Computed values

r²SCAN run on Sr4Cu3IrO12 [Im-3m, cubic] finished: volume per atom = 11.7 Å^3/atom
r²SCAN+rVV10 run on KLaTc2O6 [Pmma, orthorhombic] finished: volume per atom = 12.3 Å^3/atom
r²SCAN+rVV10 run on copper carbodiimide [Cmcm, orthorhombic] finished: volume per atom = 10.6 Å^3/atom [experimental value: volume 10.86 Å³/atom (diffraction)]
PBE run on hafnium oxysulfide [P2_13, cubic] finished: volume per atom = 15.6 Å^3/atom
r²SCAN run on ScNi2Si [Cmcm] finished: volume per atom = 13.5 Å^3/atom
r²SCAN+rVV10 run on PbBi2O4Br2 [C2/c, monoclinic] finished: volume per atom = 18.8 Å^3/atom
r²SCAN+D3 run on CaF2·5H2O [P1, triclinic] finished: volume per atom = 8.9 Å^3/atom
r²SCAN run on KMn2RhO6 [P6_3/mcm, hexagonal] finished: volume per atom = 14.0 Å^3/atom
r²SCAN run on RbPaF6 [Cmme, orthorhombic] finished: volume per atom = 18.0 Å^3/atom [experimental value: volume 17.73 Å³/atom (diffraction)]
r²SCAN run on monocalcium aluminate [C2/c, monoclinic] finished: volume per atom = 10.8 Å^3/atom [experimental value: CaAl2O4 (P21/c): volume 12.73 Å³/atom (diffraction)]
PBE run on CrAsSe [P2_13, cubic] finished: volume per atom = 19.1 Å^3/atom
r²SCAN+rVV10 run on Tl2Au2ThTe4 [C2/m] finished: volume per atom = 30.3 Å^3/atom
PBE run on CePt2Sn2 [P4/nmm, tetragonal] finished: volume per atom = 22.9 Å^3/atom [experimental value: volume 21.79 Å³/atom (diffraction)]
r²SCAN+U run on AgVF7 [Cccm, orthorhombic] finished: volume per atom = 15.5 Å^3/atom
PBE run on NaSrSb [P-62m, hexagonal] finished: volume per atom = 32.4 Å^3/atom
r²SCAN+D4 run on dinitrogen trioxide [P2_1/m, monoclinic] finished: volume per atom = 14.6 Å^3/atom [experimental value: N2O3 (P212121): volume 14.18 Å³/atom (diffraction)]
r²SCAN run on PbZr(BO3)2 [R32, rhombohedral] finished: volume per atom = 12.5 Å^3/atom
r²SCAN+U run on Ba3MnNbO7 [I4mm] finished: volume per atom = 14.9 Å^3/atom
PBE run on magnesium hafnate [Pnma, orthorhombic] finished: volume per atom = 11.6 Å^3/atom
r²SCAN+U run on Sr2FeO3F [P4/mmm, tetragonal] finished: volume per atom = 14.3 Å^3/atom [experimental value: Sr2FeO3F (P4/nmm): volume 13.95 Å³/atom (diffraction)]
r²SCAN+rVV10 run on TiTaS4 [C2/m] finished: volume per atom = 19.4 Å^3/atom
HSEsol run on Cu2SnBr6 [C2/m] finished: volume per atom = 30.5 Å^3/atom
PBE run on Zr6RuRhCu [I4cm, tetragonal] finished: volume per atom = 19.6 Å^3/atom
PBE run on NiMnTe [F-43m, cubic] finished: volume per atom = 18.0 Å^3/atom